Calculated properties

Compound; Symmetry; Case; Theory; Result; measured
CsRbTc2Cl6; #225; transition: Néel; r2SCAN+rVV10 fit to orders; Curie-Weiss temperature from energy mapping -1235 K; -
ferric oxide; #12; transition: Curie; r2SCAN+U fit to orders; Curie-Weiss temperature from energy mapping -1352 K; Fe2O3 (α, R-3c): Curie-Weiss temperature = -2940 K (from susceptibility well above the Néel temperature)
CsFeO2; Fd-3m; transition: Néel; r2SCAN+U fit to orders; "Curie-Weiss temperature from energy mapping -1680 K; spin-wave bandwidth from exchange constants fitted to magnetic orderings 156 meV; spin-wave velocity (total-energy mapping) 50.6 km/s"; -
Ni2CrTiO6; #146; transition: Curie; r2SCAN fit to orders; Curie-Weiss temperature from energy mapping -279 K; -
manganese(II) oxide; #59; transition: Néel; r2SCAN+U fit to orders; "Curie-Weiss temperature from energy mapping -944 K; spin-wave bandwidth from exchange constants fitted to magnetic orderings 72 meV; spin-wave velocity (total-energy mapping) 14.9 km/s"; MnO (Fm-3m): Curie-Weiss temperature = -548 K
potassium chromium trifluoride; #152; transition: Curie; r2SCAN+U fit to orders; "Curie-Weiss temperature from energy mapping 142 K; spin-wave bandwidth from exchange constants fitted to magnetic orderings 35 meV; spin-wave stiffness D from energy mapping 36 meV Å²"; KCrF3 (I4/mcm): Curie-Weiss temperature = 2.7 K (magnetic susceptibility)
SrMnP2; #38; transition: Néel; r2SCAN fit to orders; "Curie-Weiss temperature from energy mapping -2527 K; spin-wave bandwidth from exchange constants fitted to magnetic orderings 225 meV; spin-wave velocity (total-energy mapping) 44.7 km/s"; -
NaCrCl3; #9; transition: Curie; r2SCAN+rVV10 fit to orders; Curie-Weiss temperature from energy mapping 249 K; -